Compound	Symmetry	Case	observed	Method	Remark	Volume [Å^3/atom]
C18H10O4	P-1	-	volume 10.14 Å³/atom (173 K, diffraction)	HSE06+D3(BJ)	doubtful: the cell isn't fully relaxed	10.0
rhombohedral Li$_{3}$SbS$_{3}$	R$\bar{3}$	biaxial ε$_{∥}$ = +1%, (0001) plane	-	r2SCAN	-	21.2
triclinic Ta$_{5}$VRhNi	P1	ordered, space group P1, 50% unlike pairs	-	PET-OMat-S (machine-learned potential)	-	16.3
tetragonal Ta$_{4}$Pt$_{5}$Pd	P4/mmm	+1.5% [100] uniaxial strain	-	r2SCAN	-	16.1
trigonal Ga$_{3}$AlN$_{4}$	P3m1	+0.8% [0001] uniaxial strain	-	PET-MAD-S 1.6 (machine-learned potential)	-	11.2
HfTiNi	Pnma	-	-	PBEsol	-	16.1
orthorhombic HfZrLiCuSn$_{4}$	Pmm2	-	-	MACE-MPA-0 (machine-learned potential)	-	20.3
orthorhombic MnFe	Cmmm	biaxial ε$_{∥}$ = +2.4%, (010) plane	-	PET-OMat-S (machine-learned potential)	-	11.4
FeGaI6	Cm	at 1 GPa	-	MACE-MPA-0+D3(BJ) (machine-learned potential)	-	36.9
Hg2TlAlCl4	Cm	-	-	r2SCAN	-	32.5
orthorhombic Ta$_{7}$V	Pmmm	-	-	PBEsol	-	17.1
InGaPSb	R3m	+1.5% uniaxial strain along [11-20]	-	PBEsol	-	27.2
tetragonal PdNi$_{2}$Zn	P4/mmm	-	-	PET-OMat-S (machine-learned potential)	-	12.6
rhombohedral Sn$_{7}$C$_{6}$Si	R3m	-	-	PET-MAD-S 1.6 (machine-learned potential)	-	18.7
triclinic C$_{5}$H$_{4}$N$_{2}$O$_{3}$S$_{2}$	P$\bar{1}$	under 2 GPa pressure	C5H4N2O3S2 (P-1) at ambient pressure: volume 11.38 Å³/atom (293 K, diffraction)	rVV10	-	10.1
tetragonal TiCo$_{4}$Al$_{3}$	P4/mmm	-	-	PET-OMat-S (machine-learned potential)	-	12.0